| formula | space group | theory | bulk modulus [GPa] | measured |
|---|---|---|---|---|
| BaCa2Cl6 | P-31m | r2SCAN+rVV10 | 27 | - |
| Na3SmBr6 | R3 | r2SCAN | 19 | - |
| CaHfS3 | Pnma | r2SCAN | 78 | - |
| Nd2RhGe3 | Pmm2 | r2SCAN | 91 | - |
| potassium tetraperoxoniobate (K3Nb(O2)4) | I-42m | r2SCAN+rVV10 | 43 | - |
| Zr30Sn18Si5Sb | R-3m | r2SCAN | 116 | - |
| cubic perovskite ScRh3B | - | r2SCAN+rVV10 | 220 | - |
| Ca8La8Co7InNb8O48 | P1 | r2SCAN+U | 156 | - |
| BaNi4O8 | R-3m | r2SCAN+U | 98 | - |
| IrSb6O12 | R-3 | r2SCAN | 24 | - |
| Ni8Ga | I4/mmm | r2SCAN | 211 | - |
| AcHgBi2 | P4/mmm | r2SCAN+rVV10 | 54 | - |
| pyrophanite (manganese(II) titanate) | - | r2SCAN+U+rVV10 | 181 | bulk modulus 170 GPa |
| V2RhC | P63/mmc | r2SCAN | 259 | - |
| YCo3Ni2 | P6/mmm | r2SCAN | 137 | - |
| cubic perovskite lanthanum gallate | - | r2SCAN | 200 | LaGaO3 (Pnma): bulk modulus 165 GPa (second-order Birch-Murnaghan fit to published V-P data) |